DFT results

Ga2Se2S [Cm, No. 8], -1.5% biaxial strain in the (100) plane by PET-OMAD-S+D3(BJ) (machine-learned potential) (remark: without LO-TO splitting) → ω_max(Γ) 350 cm^-1
LiNbO3-type MgTiO3 [R3c] by PET-OMAD-S (machine-learned potential) (remark: without LO-TO splitting) → ω_max(Γ) 772 cm^-1; vs measured: MgTiO3 (R-3): highest zone-centre phonon = 714 cm⁻¹ (powder, 293 K, Raman spectroscopy)
RhAlLi2O4 [P2/m, No. 10] by r2SCAN meta-GGA (remark: without LO-TO splitting) → ω_max(Γ) 636 cm^-1
CsLiMnTe2 [I-4m2], +1.6% biaxial strain in the (001) plane, other dimensions held by r2SCAN meta-GGA (remark: not the ground state; without LO-TO splitting) → ω_max(Γ) 301 cm^-1
Al2LaYO6 [R-3, No. 148] by SevenNet-l3i5 (machine-learned potential) (remark: without LO-TO splitting) → ω_max(Γ) 609 cm^-1
RbInO2 [R-3m] by DFT (PBEsol) (remark: without LO-TO splitting) → ω_max(Γ) 464 cm^-1
MnAuO2 [C2/m, No. 12] by HSE06 hybrid DFT (remark: not the ground state; without LO-TO splitting) → ω_max(Γ) 678 cm^-1
Be2CdZn2S5 [R3m], at 8 GPa by DFT (PBEsol) (remark: without LO-TO splitting) → ω_max(Γ) 673 cm^-1
Al3Rh2Ti [P4/mmm, No. 123], +0.75% biaxial strain in the (001) plane by r2SCAN meta-GGA (remark: without LO-TO splitting) → ω_max(Γ) 401 cm^-1
ordered Al0.5In0.5P0.25As0.75 [C2/m, No. 12], +3.6% biaxial strain in the (001) plane, other dimensions held by r2SCAN meta-GGA (remark: without LO-TO splitting) → ω_max(Γ) 217 cm^-1
hcp Ag [P63/mmc], +6.75% shear strain between [0001] and [11-20] by DFT-LDA (remark: without LO-TO splitting) → ω_max(Γ) 188 cm^-1
CaRe2O8 [P-3m1] by LDA+U (remark: doubtful: it relaxed to a cell whose proportions differ from the given one's by over 8%; without LO-TO splitting) → ω_max(Γ) 1036 cm^-1
KHI2 [I4/mcm, No. 140], +3% biaxial strain in the (001) plane by vdW-DF3-opt1 (remark: without LO-TO splitting) → ω_max(Γ) 800 cm^-1
InIrO4 [P21/c, No. 14] by SevenNet-l3i5 (machine-learned potential) (remark: without LO-TO splitting) → ω_max(Γ) 663 cm^-1
NaYSTe [R3m, No. 160], on the lattice of YInSTe by r2SCAN meta-GGA (remark: without LO-TO splitting) → ω_max(Γ) 243 cm^-1
K4H3F [I4/mmm, No. 139], at 3 GPa by r2SCAN+D3(BJ) (remark: without LO-TO splitting) → ω_max(Γ) 767 cm^-1
Al6N4PAs [P3m1, No. 156] by DFT (PBEsol) (remark: without LO-TO splitting) → ω_max(Γ) 764 cm^-1
VGe2 [I4/mmm, No. 139], +5.4% shear strain between [001] and [110] by AM05 (remark: without LO-TO splitting) → ω_max(Γ) 266 cm^-1
LiH4WNS4 [I-4, No. 82] by rev-vdW-DF2 (remark: without LO-TO splitting) → ω_max(Γ) 3246 cm^-1
ordered Ag2SnSTe1.5Se0.5 [P1, No. 1] by DFT (PBEsol) (remark: without LO-TO splitting) → ω_max(Γ) 276 cm^-1
MgSe2 [R-3m, No. 166] by PET-OMat-S (machine-learned potential) (remark: without LO-TO splitting) → ω_max(Γ) 266 cm^-1
Ga4MgSr [P-6m2, No. 187] by HISS (remark: without LO-TO splitting) → ω_max(Γ) 218 cm^-1
CdAuAgMgCa [C2221, No. 20], on the lattice of CaMgAgAuZn by DFT (PBEsol) (remark: without LO-TO splitting) → ω_max(Γ) 272 cm^-1
BiVTi2 [P4/mmm, No. 123] by DFT (PBEsol) (remark: without LO-TO splitting) → ω_max(Γ) 263 cm^-1